orthorhombic Li2CuVS4 (Pma2) / DFT (r2SCAN) / max. principal κL (300 K, BTE, r2SCAN): 2.75 W/(m K)
orthorhombic LuHO (Pnma), (2 0 1) surface / DFT (r2SCAN) / surface energy σ: 0.87 J/m²
Li2Rh2H3 (Cmmm), (100) surface / DFT (r2SCAN) / work function φ: 3.14 eV
rutile PbO2 / DFT (r2SCAN) / absorption length at 30.4 nm (TDDFT): 11.6 nm / absorption length at 58.4 nm (TDDFT): 14.2 nm / reflectivity at 30.4 nm (TDDFT): 1.12 % / reflectivity at 58.4 nm (TDDFT): 3.6 %
orthorhombic OsGeSi (Cmce) / DFT (r2SCAN) / magnetic moment: 0.00 μB/atom
triclinic CsYSnS4 (P-1) / r2SCAN, on the structure from HSEsol, of the electrons alone, at long wavelengths / index of refraction computed with r²SCAN: 2.130 / birefringence Δn (r2SCAN): 0.433
tetragonal BaCu2GeO4 (I41/acd), temperature: 300 / Boltzmann equation in PET-MAD, on a structure that the potential relaxed and DFT didn't / Tr(κL)/3 at 300 K (BTE, ML interatomic potential): 1.49 W/(m K) / lattice thermal conductivity along the most conductive direction at 300 K from the Boltzmann transport equation with a machine-learned potential: 2.01 W/(m K) / lowest directional lattice thermal conductivity at 300 K from the Boltzmann transport equation with a machine-learning interatomic potential: 1.23 W/(m K) / κL anisotropy (max/min) at 300 K from the phonon BTE with an ML potential: 1.64 / average isotopically pure lattice thermal conductivity at 300 K (BTE, machine-learning potential): 1.49 W/(m K) / phonon ⟨Γ/ω⟩ at 300 K (MLIP, BTE): 4.16 %
chalcopyrite AgGaS2 (I-42d) / DFT (r2SCAN) / volume: 21.5 Å^3/atom [experiment: volume 21.30 Å³/atom (diffraction)]
GdSiBO5 (P21/c) / DFT (r2SCAN) (remark: the magnetic order is undecided) / maximum magnetic moment on an individual atom: 6.87 μ_B / magnetic polarization J: 0.00 T / energetic preference for ferromagnetism over the lowest-lying alternative ordering: -1 meV per magnetic atom
hexagonal SrIn2As2 (P63/mmc) / hybrid DFT (HSE06) / computed min. direct gap: 0.27 eV
monoclinic ordered Sc2Hf0.5Ti0.5N3 (C2/m) / r2SCAN, from the optical spectrum / intraband plasma energy ħω_p: 5.10 eV
tetragonal RhVO4 (P43) / r2SCAN+U / magnetic polarization J: 0.00 T
alpha-As4S4 / r2SCAN+rVV10 / compression modulus: 14 GPa [experiment: bulk modulus 10.5 GPa (single crystal, hydrostatic single-crystal X-ray diffraction to 5.4 GPa)]
hexagonal Sc4AlO3 (P63/mmc), (10-10) surface / DFT (r2SCAN) / surface energy σ: 1.27 J/m²
MgCd2P2 (P-3m1) / DFT (r2SCAN) / compression modulus: 66 GPa
hexagonal Ti2GaN (P63/mmc), (10-11) surface / DFT (r2SCAN) / surface energy σ: 2.01 J/m²
orthorhombic Li3ScMo2Ir6 (Immm) / r2SCAN+rVV10 / ρ: 14.07 g/cm³ / formation energy ΔEcp relative to the most competing phases: 72 meV atom⁻¹ / atomization energy per atom: 5.92 eV atom⁻¹ / N(EF): 0.081 per eV per atom
tetragonal LaY2Si6N11 (P4bm) / DFT (r2SCAN) / magnetic moment: 0.00 μB/atom
Bi5Sb3S12 (R3) / r2SCAN+rVV10 / magnetic moment: 0.00 μB/atom
BaN4 (Pnma) / DFT (r2SCAN) / E_form: -0.33 eV atom⁻¹
L10 MnIr, (1 1 0) surface / DFT (r2SCAN) / surface energy σ: 2.80 J/m²
monoclinic CaCeCu2O4 (C2/m) / r2SCAN+U / volume: 15.9 Å^3/atom
rhombohedral Ti9B2N8 (R-3m) / r2SCAN, from the optical spectrum / intraband plasma energy ħω_p: 5.64 eV
1T-ZrSe2 / optB86b-vdW / computed min. direct gap: 1.03 eV [experiment: smallest direct gap 1.61 eV]